[PBE+D3(BJ)] zinc-blende BiGa, (110)-oriented surface, thickness t = 9.1 Å: ionization energy = 4.09 eV
[HSE03] Y2Se3 (R-3m), sheet, 2 layers: computed smallest direct gap = 2.971 eV
[LDA] monoclinic GeSiTi (C2/c, #15), (001)-oriented surface, thickness t = 4.4 Å: near-Fermi-level density of states (DOS, window half-width ≈ 0.2 eV) = 0.721 states/eV per atom
[PBEsol] antifluorite Na2Se (Fm-3m): volume = 26.0 Å3/atom; vs lab value: volume = 26.31 Å³/atom (diffraction)